- CH2ClF (Freon 31) (P2_1): r²SCAN+D3(BJ) (remark: without LO-TO splitting) top optical phonon 3201 cm⁻¹
- Te2Se (P6_3mc), +3% [1-100] uniaxial strain: HSE06+D3 (remark: without LO-TO splitting) top optical phonon 205 cm⁻¹
- TaAs2 (P6222), at 10 GPa: DFT-PBEsol (remark: without LO-TO splitting) top optical phonon 233 cm⁻¹ [measured: TaAs2 (monoclinic, C2/m) at ambient pressure: highest zone-centre phonon = 286.3 cm⁻¹ (single crystal, 10 K, polarized Raman scattering)]
- Ca2MgO3 (Immm), at p = 1.5 GPa: r²SCAN+D4 (remark: without LO-TO splitting) top optical phonon 490 cm⁻¹
- BaPdH2 (R-3m): BEEF-vdW (remark: without LO-TO splitting) top optical phonon 1713 cm⁻¹
- ordered Mg0.5Zn0.5S0.25Te0.75 (Cm): MACE-MPA-0 (machine-learned potential) (remark: without LO-TO splitting) top optical phonon 305 cm⁻¹
- Rb3AuBr2 (I4/mmm): PET-OMat-S (machine-learned potential) (remark: without LO-TO splitting) top optical phonon 76 cm⁻¹
- Gd3NiAg2 (P4/mmm): DFT-r2SCAN (remark: without LO-TO splitting) top optical phonon 127 cm⁻¹
- InGaNAs (P3m1): MACE-MPA-0 (machine-learned potential) (remark: without LO-TO splitting) top optical phonon 539 cm⁻¹
- BaSnF4 (barium tin tetrafluoride) (Amm2), lattice parameters set to BaGeF4 values: DFT-PBEsol (remark: without LO-TO splitting) top optical phonon 358 cm⁻¹ [measured: BaSnF4 (P4/nmm): highest zone-centre phonon = 467 cm⁻¹ (powder, Raman at ambient pressure)]
- Zn4Se3Te (Pmm2): r²SCAN+rVV10 (remark: without LO-TO splitting) top optical phonon 240 cm⁻¹
- SrSF (C2/m): DFT (LDA) (remark: without LO-TO splitting) top optical phonon 512 cm⁻¹
- Na2Li2SrP2 (R-3m): MACE-MPA-0 (machine-learned potential) (remark: without LO-TO splitting) top optical phonon 352 cm⁻¹
- ordered In0.4Ga0.6P0.4As0.6 (Imm2), +1% (001) biaxial strain: PET-MAD-S 1.6 (machine-learned potential) (remark: without LO-TO splitting) top optical phonon 341 cm⁻¹
- C54 titanium digermanide (Fddd), ε_biax = +2% in the (100) plane, all other strains zero: DFT (LDA) (remark: without LO-TO splitting) top optical phonon 291 cm⁻¹
- wurtzite beryllium monosulfide, -0.75% (11-20) biaxial strain: SevenNet-l3i5+D3(BJ) (machine-learned potential) (remark: without LO-TO splitting) top optical phonon 569 cm⁻¹
- ScTaO4 (scandium orthotantalate) (P2_1/c): PET-MAD-S 1.6+D3(BJ) (machine-learned potential) (remark: without LO-TO splitting) top optical phonon 839 cm⁻¹
- VRh (Cmmm), +1.6% uniaxial strain along [001]: DFT (LDA) (remark: without LO-TO splitting) top optical phonon 320 cm⁻¹
- AlSb (aluminium antimonide), +2.4% (110) biaxial strain: DFT-r2SCAN (remark: without LO-TO splitting) top optical phonon 308 cm⁻¹ [measured: unstrained AlSb (F-43m): highest zone-centre phonon = 319 cm⁻¹ (infrared reststrahlen reflectivity)]
- ordered Ta0.5Nb0.5Sb (Pmm2): DFT-r2SCAN (remark: without LO-TO splitting) top optical phonon 233 cm⁻¹
- VGaO2 (R-3m): DFT-PBEsol (remark: without LO-TO splitting) top optical phonon 608 cm⁻¹
- Mg2SrS3 (P-3m1): PET-OMAD-S (machine-learned potential) (remark: without LO-TO splitting) top optical phonon 350 cm⁻¹
- Mg2Pb3S3Se2 (R-3m): DFT-PBEsol (remark: without LO-TO splitting) top optical phonon 293 cm⁻¹
- BaLa2O2 (I4/mmm), lattice parameters set to BaY2O2 values: DFT-r2SCAN (remark: without LO-TO splitting) top optical phonon 445 cm⁻¹